Calculated properties

According to r²SCANh, Cu8SiS6 in Pmn21 has a calculated band gap Eg of 1.80 eV. In experiments on Cu8SiS6 (phase matching PDF 00-039-1198, Pmn21), the band gap is 1.84 eV (film, photoluminescence).
According to HSE06, CaTi2SnO6 in Pmc21 has a calculated band gap Eg of 2.61 eV.
According to r²SCANh, Zn3Mo2O9 in P21/m has a calculated band gap Eg of 4.24 eV.
At the an optimally tuned hybrid with spin-orbit coupling level, ZnGeAsP in I2₁2₁2₁, no. 24 shows a calculated band gap Eg of 1.60 eV.
According to r2SCAN, Ca₃MnO₄ in C2/m, no. 12 has a calculated band gap Eg of 2.71 eV.
At the DD-r²SCANH with spin-orbit coupling level, CaY2Ge4O12 in Cmme shows a calculated band gap Eg of 6.87 eV.
According to r²SCAN+U, Mg₈V₅O₁₆ in P1̄, no. 2 has a calculated band gap Eg of 1.22 eV.
According to r2SCAN, Ba3Zn4 in Cmcm has a calculated band gap Eg of 0.00 eV.
At the G0W0 with spin-orbit coupling level, BiO₂ in C2/c, no. 15 shows a calculated band gap Eg of 2.52 eV. Experiment gives it an optical gap of 2.0 eV (monoclinic, powder, UV-Vis diffuse reflectance).
According to G0W0 with spin-orbit coupling, zircon-type LuVO₄ in I4₁/amd, no. 141 has a calculated band gap Eg of 5.28 eV. Experimentally, LuVO4 (I41/amd) has a band gap of 3.87 eV (luminescence excitation spectra).
At the HSE06 level, perovskite SmScO₃ (remark: 4f levels left out) shows a calculated band gap Eg of 6.23 eV. Measurements on SmScO3 (Pnma) find a band gap of 5.55 eV (film, ellipsometry).
At the DD-r²SCANH with spin-orbit coupling level, Lu₃ScO₆ in R3̄, no. 148 shows a calculated band gap Eg of 7.03 eV.
According to HSE06, Li₂CdSiTe₄ in I4̄2m, no. 121 has a calculated band gap Eg of 2.09 eV.
According to HSE06, TlAgHgSe₃ in Cm, no. 8 has a calculated band gap Eg of 0.00 eV.
According to r2SCAN, Sc2Mo in P21/m (no spin) has a calculated band gap Eg of 0.00 eV.
According to PBEsol, V₃Fe in Pm3̄n, no. 223 has a calculated band gap Eg of 0.00 eV.